RbLuHfO4 in P2/c; HSE06; theoretical energy gap: 5.2 eV
SrLaCoFeO6 in No. 148; r²SCAN+U; ρ_calc: 6.35 g/cm^3; decomposition energy ΔE_d (compound minus competing phases): -3 meV atom⁻¹
Zr3FeB4 in Pmmm; PBE; theoretical energy gap: 0.0 eV
CaY2C (calcium yttrium carbide) in No. 164; r2SCAN; maximum local moment m_max: 0.05 μB; saturation magnetic polarisation J_s: 0.06 T; magnitude of the spin polarization at the Fermi level: 14 %; energy change from FM to the most stable non-FM ordering: 19 meV per magnetic atom
KOsI6 (potassium osmium iodide) in No. 148; r²SCAN+rVV10; theoretical smallest direct gap: 0.21 eV
ThOS in No. 129; HSE06; magnetic moment per atom: 0.0 μB per atom
Li2CrMn3As3 (lithium chromium manganese arsenide) in No. 12; r2SCAN; maximum local moment m_max: 3.99 μB; saturation magnetic polarisation J_s: 0.00 T; energy change from FM to the most stable non-FM ordering: -422 meV per magnetic atom
MgSn(CO3)2 in No. 148; r2SCAN; magnetic moment per atom: 0.0 μB per atom
CsCl-type ScAs in No. 221; r2SCAN; ΔE_f: -1.0 eV atom⁻¹; vs experiment: ScAs (Fm-3m): formation enthalpy = -268 kJ/mol, or -1.39 eV/atom (298 K, thermochemical tables)
CsLuHf2O6 (cesium lutetium hafnium oxide) in No. 71; r²SCAN+rVV10; decomposition energy ΔE_d (compound minus competing phases): 41 meV atom⁻¹
SrLu2PtO6 (strontium lutetium platinum oxide) in No. 4; PBE; mean atomic volume: 13 A^3/atom
Tl3InCl6 (thallium indium chloride) in No. 147; HSEsol; magnetic moment per atom: 0.0 μB per atom
La2NiO4 (lanthanum nickel oxide) in No. 64; r2SCAN; ρ_calc: 7.02 g/cm^3; decomposition energy ΔE_d (compound minus competing phases): -5 meV atom⁻¹; crystal binding energy relative to isolated atoms: 6.38 eV atom⁻¹; vs experiment: La2NiO4 (Fmmm): density = 7.02 g/cm³ (powder, 298 K, from literature cell parameters, X-ray density)
Cs2MgBr4 (cesium magnesium bromide) in No. 139; HSEsol; theoretical energy gap: 5.0 eV
K4Au7Ge2 (potassium gold germanide) in No. 166; r2SCAN; ρ_calc: 8.14 g/cm^3; decomposition energy ΔE_d (compound minus competing phases): -42 meV atom⁻¹; crystal binding energy relative to isolated atoms: 3.08 eV atom⁻¹; DOS(E_F): 0.23 per eV per atom
cubic Zr3N4; r2SCAN; mean atomic volume: 11 A^3/atom; vs experiment: volume = 10.94 Å³/atom (diffraction)
intermetallic V3Co2Ni3Pt4 in No. 119; r2SCAN; mean atomic volume: 13 A^3/atom
β-KBH4; r2SCAN; magnetic moment per atom: 0.0 μB per atom
TaOIBr in No. 12; r²SCAN+rVV10; magnetic moment per atom: 0.0 μB per atom
intermetallic Lu2Pt2In in No. 127; r2SCAN; mean atomic volume: 21 A^3/atom
VTcCl6 in P2/m; r²SCAN+U+rVV10; magnetic moment per atom: 0.0 μB per atom
TaFeP (tantalum iron phosphide) in No. 216; r2SCAN; ΔE_f: -0.6 eV atom⁻¹
Ca3Mn2Si3O12 in No. 88; r²SCAN+U; ΔE_f: -3.0 eV atom⁻¹
NbVF6 (niobium vanadium fluoride) in No. 139; r²SCAN+U+rVV10; mean atomic volume: 16 A^3/atom
Na2LiSn2 in I41/a; r2SCAN; ΔE_f: -0.2 eV atom⁻¹
AgFeS2 (silver iron sulfide) in No. 26; r²SCAN+rVV10; maximum local moment m_max: 3.36 μB; saturation magnetic polarisation J_s: 0.00 T; energy change from FM to the most stable non-FM ordering: -501.2 meV per magnetic atom
intermetallic CaNiIn2 in No. 63; r2SCAN; ΔE_f: -0.4 eV atom⁻¹
Rb2AgPS4 in No. 72; HSE06; theoretical smallest direct gap: 3.03 eV; vs experiment: Rb2AgPS4 (P-1): band gap = 2.6 eV (298 K, diffuse reflectance)
Cr2Te4O11 in No. 14; r²SCAN+U; magnetic moment per atom: 0.0 μB per atom
intermetallic Li3TbBi2 in No. 164; r2SCAN; ρ_calc: 7.28 g/cm^3
CsFeOSe in P41; r2SCAN; magnetic moment per atom: 0.0 μB per atom
Li3Zr6Cl11 (lithium zirconium chloride) in No. 164; r2SCAN; bulk elastic modulus: 48 GPa